Q: What does LDA give for Ga at the Ge position (GaGe) (next to 3 Se) in a sheet of Ge3SSeTe (1 in 12) (remark: doubtful)?
A: The work function is 5.91 eV.

Q: What does PBEsol+D3(BJ) give for the Be<sub>2</sub>CaGe<sub>2</sub> (1 0 0) surface in P4/nmm (8.1-Å-thick slab)?
A: The work function is 4.03 eV.

Task: estimate the GGA-PBEsol result for the Cu<sub>2</sub>Y (1 0 0) surface in Imma (4.2-Å-thick slab).
Answer: work function 3.72 eV

Task: estimate the optB86b-vdW result for the (11-20) surface of Si2CGe in P3m1 (5.3 Å film).
Answer: work function 5.25 eV

Task: estimate the r2SCAN+rVV10 result for a nanosheet of MoWTaS<sub>6</sub> in Cm (layer number N = 1).
Answer: work function 5.92 eV

Task: estimate the GGA-PBEsol result for the (100) surface of Pt2GeSi in Pmn21 (3.6 Å film).
Answer: work function 4.90 eV

Task: estimate the vdW-DF-C09 result for the ordered Sc<sub>0.5</sub>In<sub>0.5</sub>N (10-10) surface in R-3m (4.7-Å-thick slab).
Answer: work function 4.36 eV

Q: What does GGA-PBE give for a (110)-oriented film of titanium monoaluminide (film thickness ~8 Å, {100}-oriented with respect to the parent cubic axes, Ga in place of the outermost Al)?
A: The work function is 3.94 eV.

Q: What does GGA-PBEsol give for the orthorhombic platinum monosilicide (0 0 1) surface (8.9-Å-thick slab)?
A: The work function is 4.85 eV.
Measurements on PtSi (Pnma) find a work function of 5.4 eV (approximate mid-value of reported values).

Task: estimate the GGA-PBEsol result for the L12 Pt<sub>3</sub>Mn (1 1 1) surface in Pm-3m (11.2-Å-thick slab).
Answer: work function 5.33 eV

Q: What does GGA-PBE give for the AlWN<sub>2</sub> (11-20) surface in P3m1 (9.0-Å-thick slab)?
A: The work function is 3.63 eV.

Task: estimate the GGA-PBEsol result for the (100) surface of Fe2Ni3 in C2/m (7.2 Å film).
Answer: work function 4.21 eV

Task: estimate the r²SCAN result for the C40 niobium digermanide (0001) surface (6.8-Å-thick slab).
Answer: work function 4.31 eV

Q: What does r²SCAN give for a (111)-oriented film of iridium (about 11 Å thick, with ruthenium in place of the outermost iridium)?
A: The work function is 5.09 eV.

Task: estimate the LDA result for the (001) surface of RuAs in Pnma (12.7 Å film).
Answer: work function 5.07 eV

Q: What does r²SCAN give for the (010) surface of marcasite-type RuSb2 in Pnnm (10.0 Å film)?
A: The work function is 4.74 eV.

Task: estimate the GGA-PBEsol result for the FeCrTe<sub>2</sub> (10-10) surface in P-3m1 (3.5-Å-thick slab).
Answer: work function 4.51 eV

Task: estimate the GGA-PBE result for Ta<sub>Nb</sub> in a sheet of Nb<sub>2</sub>CS<sub>2</sub> (site fraction 1/14).
Answer: work function 5.49 eV

Q: What does GGA-PBEsol give for the NiPdSi (0 1 0) surface in Amm2 (11.2-Å-thick slab)?
A: The work function is 4.99 eV.

Q: What does PBE+D3(BJ) give for the PbSiGe<sub>2</sub> (11-20) surface in R3m (6.2-Å-thick slab)?
A: The work function is 4.56 eV.

Q: What does LDA give for the InSc<sub>2</sub>Y<sub>2</sub>N<sub>5</sub> (1 0 0) surface in C2/m (9.5-Å-thick slab)?
A: The work function is 3.67 eV.

Task: estimate the GGA-PBE result for the PdCo<sub>3</sub> (1 1 0) surface in Pmmm (6.2-Å-thick slab).
Answer: work function 4.87 eV

Task: estimate the WC result for a (111)-oriented film of In<sub>3</sub>Y (about 10 Å thick, with aluminum in place of the outermost indium).
Answer: work function 3.61 eV

Q: What does GGA-PBEsol give for the (100) surface of ZrTiSi2 in Pmn21 (5.6 Å film)?
A: The work function is 3.96 eV.

Task: estimate the r²SCAN result for the (001) surface of MnNbSi2 in P21 (14.3 Å film) (remark: doubtful).
Answer: work function 3.42 eV

Q: What does r²SCAN give for the CoFe<sub>2</sub>V (1 1 0) surface in P4/mmm (8.1-Å-thick slab) (remark: doubtful)?
A: The work function is 4.88 eV.

Q: What does GGA-PBEsol give for the ordered Zr<sub>0.5</sub>Ti<sub>0.5</sub>PtSi (1 0 0) surface in Pmn2<sub>1</sub> (3.8-Å-thick slab)?
A: The work function is 4.38 eV.

Task: estimate the LDA result for the rhombohedral elemental bismuth (11-20) surface (11.5-Å-thick slab).
Answer: work function 4.33 eV
In experiments on Bi (rhombohedral, R-3m), the work function is 4.34 eV.

Q: What does GGA-PBE give for the palladium diselenide (0 0 1) surface in Pa-3 (9.3-Å-thick slab)?
A: The work function is 4.81 eV.
In the lab, PdSe2 (puckered pentagonal layered, Pbca) shows a work function of 4.88 eV (film, 20 layers, Kelvin probe force microscopy).

Task: estimate the GGA-PBEsol result for a (001)-oriented film of Al<sub>3</sub>Y<sub>2</sub>As<sub>2</sub> (ca. 14 Å thick, in the ordered crystal's own setting, outermost As sites occupied by Bi).
Answer: work function 3.86 eV

Task: estimate the GGA-PBEsol result for the CsCl-type ruthenium monosilicide (1 1 0) surface (8.2-Å-thick slab).
Answer: work function 5.04 eV

Q: What does GGA-PBEsol give for a (111)-oriented film of Pt<sub>3</sub>Ti (thickness t ≈ 9 Å)?
A: The work function is 5.36 eV.